Computed values

When unstrained SrC2 (I4/mmm) is measured, the volume is 19.09 Å³/atom (diffraction). At the PBEsol level, tetragonal strontium acetylide (+1.2% (110) biaxial strain) shows a cell volume per atom of 18.8 Å³ per atom.